CdSn₂S₃ (Imm2), 2D slab, 1 layer thick
functional: HSE06
computed lowest direct bandgap: 1.825 eV

Ga₄AlAs₅ (Imm2), (100) surface, d_slab = 6.0 Å
functional: HSE06@PBE
computed lowest direct bandgap: 1.144 eV
experimental value: Al0.2Ga0.8As (alloy, F-43m): band gap 1.7 eV (film, host layers of quantum well solar cell)

LaAgOSe (P4/nmm), (100) surface, d_slab = 10.2 Å
functional: TASK
computed lowest direct bandgap: 1.876 eV

YTaN₂O (Pmc2₁), (110) surface, d_slab = 12.5 Å
functional: TASK
computed lowest direct bandgap: 3.372 eV
experimental value: bulk YTaN2O (alloy, Pnma): band gap 2.1 eV (diffuse reflectance)

BaPdS₂ (Cmcm)
functional: r²SCAN
computed lowest direct bandgap: 0.411 eV

In₅P₂As₂Sb (Cm), (010) surface, d_slab = 4.3 Å
functional: HSE06
computed lowest direct bandgap: 2.336 eV

Pb₂SBr₂ (Cmcm), 2D slab, 2L
functional: LDA
computed lowest direct bandgap: 1.911 eV

BaAgSbSe₃ (P2₁/m), (110) surface, d_slab = 11.3 Å
functional: HSE06
computed lowest direct bandgap: 1.764 eV

CdZn₂S₃ (R3m), (112̄0) surface, d_slab = 3.9 Å
functional: HSE06
computed lowest direct bandgap: 3.720 eV

In₂Ga₄Te₃S₃ (Cm)
functional: vdW-DF-cx
computed lowest direct bandgap: 1.206 eV

Th₂S₂SeH₂ (R3̄m)
functional: TASK
computed lowest direct bandgap: 3.578 eV

CaO (P6₃/mmc), (0001) surface, d_slab = 9.5 Å
functional: HISS
computed lowest direct bandgap: 4.887 eV
experimental value: bulk CaO (NaCl structure, Fm-3m): smallest direct gap 6.88 eV (2 K, at X)

NaCl-type LiI, (110) surface, d_slab = 6.3 Å
functional: sX-LDA
computed lowest direct bandgap: 3.643 eV
experimental value: bulk LiI (Fm-3m): band gap 5.9 eV

In₂PAs (Pca2₁), (100) surface, d_slab = 10.9 Å
functional: GW (G₀W₀@r2SCAN)
computed lowest direct bandgap: 1.240 eV

In₃SbS₆ (P2₁/m), (010) surface, d_slab = 5.8 Å
functional: rMS-RPBEl
computed lowest direct bandgap: 1.007 eV

ScTl₅S₄ (C2/m)
functional: GLLB-SC
computed lowest direct bandgap: 2.247 eV